{"compound": "Mg2Zn2S3Te", "space_group": "Amm2", "method": "PBE", "bulk modulus [GPa]": 53}
{"compound": "ordered Hf0.5Zr0.5(11-20) surface", "space_group": "P-6m2, #187", "system": "16.1 Å thick film", "method": "r2SCAN+rVV10", "work function φ [eV]": 3.17}
{"compound": "NbCoPb(110) surface", "space_group": "F-43m, #216", "system": "4.2 Å thick film", "method": "PBEsol", "⟨d_NN⟩ [Å]": 2.405, "film thickness measured between the outermost atomic centers [Å]": 2.956, "minimum interatomic distance [Å]": 2.253}
{"compound": "Na2LiN3O6", "space_group": "Cm, #8", "system": "neutral vacant Na site, pure-element reservoirs, 24-atom supercell", "method": "r2SCAN", "remark": "doubtful: it includes the strain energy of another functional's geometry", "formation enthalpy [eV]": 4.20}
{"compound": "PbSnSTe(11-20) surface", "space_group": "R3m, #160", "system": "8.6 Å thick film", "method": "PBE", "calculated minimum direct band gap [eV]": 0.968}
{"compound": "ordered W0.5Mo0.5S0.5Se1.5", "space_group": "Pmn21, #31", "system": "ultrathin sheet, number of layers: 1", "method": "r2SCAN+D3(BJ)", "remark": "doubtful", "electron affinity χ [eV]": 3.78}
{"compound": "AuCu3-type YSn3", "space_group": "Pm-3m", "method": "PET-OMAD-S (machine-learned potential)", "formation energy per atom [eV atom⁻¹]": -0.52, "expt.": "formation enthalpy -209.2 kJ/mol, or -0.5421 eV/atom (calorimetry)"}
{"compound": "1T-PdTe2", "method": "PBEsol", "length of lattice vector a [Å]": 4.034, "length of lattice vector c [Å]": 5.086, "density [g/cm3]": 8.376, "⟨d_NN⟩ [Å]": 2.697, "average distance between Te and its 3 nearest neighbours [Å]": 2.697, "expt.": "a = 4.04 Å (CdI2 type), density 8.29 g/cm³ (CdI2 type, polycrystal)"}
{"compound": "BN", "space_group": "Fmm2, #42", "system": "neutral H in an interstitial position, biaxially strained by +0.75% in the (010) plane, cell of 24 atoms", "method": "rev-vdW-DF2", "maximum atomic displacement in the host lattice [Å]": 0.331}
{"compound": "SnPtS2Se2", "space_group": "Pm", "method": "PBE+D3(BJ)", "remark": "doubtful", "total (electronic + ionic) dielectric constant": 22.4}
{"compound": "Ir2NbVO8", "space_group": "Pmmm, #47", "system": "N at the O position (next to 1 Ir and 2 Nb), substituted fraction x = 1/16", "method": "AM05", "electronic density of states near the Fermi level (within about 0.4 eV) [states/eV per atom]": 0.520, "M_tot per cell [μ_B]": 0.000, "maximum atom-resolved spin moment [μ_B]": 0.001}
{"compound": "wurtzite BeO", "space_group": "P63mc", "system": "(10-10) surface, 7.0 Å film", "method": "LDA", "ionization energy [eV]": 7.39}
{"compound": "PbHg2Sn2S5", "space_group": "I4/mmm, #139", "method": "PET-OMat-S (machine-learned potential)", "remark": "doubtful: the cell's symmetry or starting geometry may have kept it from a lower structure", "formation energy per atom [eV atom⁻¹]": -0.26}
{"compound": "thortveitite-type In2Si2O7(110) surface", "system": "5.1 Å thick film", "method": "HSE06@PBE", "calculated minimum direct band gap [eV]": 4.246}
{"compound": "HfTi3O8", "space_group": "Pm", "system": "P substituting for O (site 5 of 8), 1 in 16", "method": "PBE", "M_tot per cell [μ_B]": 1, "maximum atom-resolved spin moment [μ_B]": 0.765}
{"compound": "Zn2SO", "space_group": "P4/mmm", "system": "(110) surface, 4.7 Å film", "method": "revPBE", "ionization energy [eV]": 5.55}
{"compound": "SrBiS2F", "space_group": "P4/nmm, #129", "method": "GLLB-SC", "remark": "doubtful: the k-points may have missed a band edge, or a crossing of bands", "calculated minimum direct band gap [eV]": 1.681, "expt.": "optical gap 1.07 eV (at an unstated temperature, by optical absorption, on a powder)"}
{"compound": "ordered ZnS0.4Se0.4Te0.2(100) surface", "space_group": "Imm2, #44", "system": "6.0 Å thick film", "method": "optB88-vdW", "ionization energy [eV]": 5.35}
{"compound": "Hf2SnS6", "system": "ultrathin sheet", "method": "LAK", "calculated largest energy gap near the Fermi level [eV]": 1.790, "calculated energy gap between occupied and unoccupied states [eV]": 1.790}
{"compound": "Si2CO6", "space_group": "C2, #5", "system": "N at the O position (site 1 of 3), 4.17% N substitution", "method": "LDA", "M_tot per cell [μ_B]": 1, "maximum atom-resolved spin moment [μ_B]": 0.513}
{"compound": "Ni3S2", "system": "(10-11)-cut slab, ca. 8 Å thick, outermost nickel exchanged for chromium", "method": "PBE", "electronic density of states near the Fermi level (within about 0.2 eV) [states/eV per atom]": 0.588, "degree of spin polarisation around E_F [%]": 10.73, "maximum atom-resolved spin moment [μ_B]": 3.170}
{"compound": "CrMoCN", "space_group": "P-6m2", "method": "PBEsol", "length of lattice vector a [Å]": 2.767, "length of lattice vector c [Å]": 10.84}
{"compound": "NbWS2Se2", "space_group": "P3m1, #156", "system": "neutral vacant Se site (next to 3 W), pure-element reservoirs, 24-atom supercell", "method": "vdW-DF-cx", "remark": "doubtful: it includes the strain energy of another functional's geometry", "formation enthalpy [eV]": 3.28}
{"compound": "Sr2N(11-20) surface", "space_group": "R-3m, #166", "system": "3.8 Å thick film", "method": "LDA", "remark": "doubtful: it includes the strain energy of another functional's geometry", "surface energy per unit area [J/m²]": 0.72}
{"compound": "CrMnTe2(11-20) surface", "space_group": "P-3m1, #164", "system": "4.1 Å thick film", "method": "PBEsol", "work function φ [eV]": 4.36}
{"compound": "ordered Sr0.5Ca0.5Zn2P2", "space_group": "C2/m, #12", "method": "PBE", "calculated bandgap energy [eV]": 0.87}
{"compound": "breithauptite (NiSb)", "space_group": "P63/mmc, #194", "system": "Sn at the Sb position, substituted fraction x = 1/16", "method": "r2SCAN", "substitution energy [eV]": -0.09}
{"compound": "ordered GaSe0.25S0.75", "space_group": "P3m1, #156", "system": "Ge at the Ga position (site 2 of 4), substituted fraction x = 1/16", "method": "r2SCAN", "remark": "doubtful: the moment doesn't fit the electron count, so bands are partly filled on this k-mesh", "calculated largest energy gap near the Fermi level [eV]": 0.446, "calculated energy gap between occupied and unoccupied states [eV]": 0.000}
{"compound": "MgZnO2", "space_group": "Cmmm", "method": "MACE-MPA-0 (machine-learned potential)", "formation energy per atom [eV atom⁻¹]": -2.15}
{"compound": "Mg3SSeTe(11-20) surface", "space_group": "P3m1, #156", "system": "8.5 Å thick film", "method": "PBEsol", "ionization energy [eV]": 5.76}
{"compound": "ordered Sc0.5In0.5N", "space_group": "P2/m, #10", "system": "neutral antisite Sc on the In sublattice (site 1 of 2), 24-atom supercell", "method": "r2SCAN", "average nearest-neighbor outward relaxation at the defect site [Å]": -0.041, "maximum atomic displacement in the host lattice [Å]": 0.077}
{"compound": "MgAg2(001) surface", "space_group": "Immm, #71", "system": "13.3 Å thick film", "method": "r2SCAN", "work function φ [eV]": 4.17}